Simulation summary

In experiments on BaZrO3 (Pm-3m), the volume is 14.73 Å³/atom (diffraction). Within DFT-PBEsol, cubic perovskite barium zirconate is found to have a mean atomic volume of 14.6 A^3/atom.
Within PBE+D3(BJ), monoclinic Sn2STe2Se in P2/m, #10 is found to have a mean atomic volume of 27.6 A^3/atom.
trigonal TaMoCN in P3m1, #156 was studied in DFT-PBE, where its mean atomic volume equals 10.8 A^3/atom.
tetragonal VMnN (vanadium manganese nitride) in I41md, #109 was studied in PET-OMat-S (machine-learned potential), where its mean atomic volume equals 10.6 A^3/atom.
As measured, CdO (Fm-3m) has a volume of 12.94 Å³/atom (diffraction). B1 cadmium oxide was studied in DFT-PBEsol, where its mean atomic volume equals 12.9 A^3/atom.
monoclinic ordered Sc0.6In0.4N in C2/m, #12 was studied in DFT-PBEsol, where its mean atomic volume equals 11.7 A^3/atom.
La2Y2ScAl3O12 in P-4 was studied in MACE-MPA-0 (machine-learned potential), where its mean atomic volume equals 11.3 A^3/atom.
tetragonal ordered Sn0.5Si0.5C in P-4m2, #115 was studied in PET-OMAD-S (machine-learned potential), where its mean atomic volume equals 12.9 A^3/atom.
monoclinic HfTiGe2Si2 in C2, #5 was studied in DFT-PBE, where its mean atomic volume equals 16.2 A^3/atom.
orthorhombic intermetallic Ag10NiPdSn4 in Fmm2, #42 was studied in DFT (LDA), where its mean atomic volume equals 16.9 A^3/atom.
trigonal WMoSeS3 in P3m1, #156 was studied in PBE+D3(BJ), where its mean atomic volume equals 17.9 A^3/atom.
Within DFT-PBE, tetragonal intermetallic BaAl4 in I4/mmm, #139 is found to have a mean atomic volume of 23.8 A^3/atom.
orthorhombic NiSi2P3 in Imm2, #44 was studied in PET-OMat-S (machine-learned potential), where its mean atomic volume equals 17.4 A^3/atom.
In experiments on ScCuO2 (P63/mmc), the volume is 12.78 Å³/atom (11 K, diffraction). 2H-ScCuO2 was studied in MACE-MPA-0 (machine-learned potential), where its mean atomic volume equals 13.1 A^3/atom.
Within PET-MAD-S 1.6 (machine-learned potential), orthorhombic PdAsBr in P212121, #19 is found to have a mean atomic volume of 22.3 A^3/atom.
Within PBE+D3(BJ), tetragonal ordered AuBr0.5Cl0.5 in I-4m2, #119 is found to have a mean atomic volume of 26.3 A^3/atom.
trigonal Pb3Hf2TiO9 (lead hafnium titanium oxide) in P3m1, #156 was studied in DFT-PBEsol (remark: doubtful), where its mean atomic volume equals 13.4 A^3/atom.
Within DFT-r2SCAN, orthorhombic Ta3Mo2C5 (tantalum molybdenum carbide) in Immm, #71 is found to have a mean atomic volume of 10.8 A^3/atom.
Within DFT-PBEsol, orthorhombic Si6C5Ge in Pmm2, #25 is found to have a mean atomic volume of 11.6 A^3/atom.
Within DFT-PBEsol, orthorhombic In3AsSb2 in Imm2, #44 is found to have a mean atomic volume of 32.4 A^3/atom.
Ta2NbC3 in C2/m was studied in DFT-PBEsol, where its mean atomic volume equals 11.0 A^3/atom.
TlAlPAs in Pm was studied in DFT-PBE, where its mean atomic volume equals 25.7 A^3/atom.
Experiment gives LiNbO3 (R3c) a volume of 10.61 Å³/atom (293 K, diffraction). Within DFT-r2SCAN, trigonal lithium niobate is found to have a mean atomic volume of 10.6 A^3/atom.
Sn2S3Se in P21/m was studied in rev-vdW-DF2, where its mean atomic volume equals 24.0 A^3/atom.
Zr2CN in R-3m was studied in DFT-PBE, where its mean atomic volume equals 12.5 A^3/atom.
Within PET-OMat-S (machine-learned potential), orthorhombic bismuth selenochloride (BiSeCl) in Pnma, #62 is found to have a mean atomic volume of 34.5 A^3/atom.
Within DFT-PBE, rhombohedral TaTiB2 (tantalum titanium boride) in R-3m, #166 is found to have a mean atomic volume of 11.9 A^3/atom.
In the lab, LaGaO3 (R-3c) shows a volume of 11.91 Å³/atom (diffraction). rhombohedral lanthanum gallate was studied in DFT-PBE, where its mean atomic volume equals 12.2 A^3/atom.
monoclinic scandium niobate (ScNbO4) in Pc, #7 was studied in SevenNet-l3i5 (machine-learned potential), where its mean atomic volume equals 11.5 A^3/atom.
In the lab, LiAg (Pm-3m) shows a volume of 15.90 Å³/atom (diffraction). CsCl-type LiAg in Pm-3m, #221 was studied in revPBE, where its mean atomic volume equals 16.7 A^3/atom.
Au4N3Br3 in C2 was studied in DFT-PBE, where its mean atomic volume equals 21.4 A^3/atom.
trigonal LuY2Ni3Sb3 (lutetium yttrium nickel antimonide) in P3m1, #156 was studied in PET-OMat-S+D3(BJ) (machine-learned potential), where its mean atomic volume equals 20.2 A^3/atom.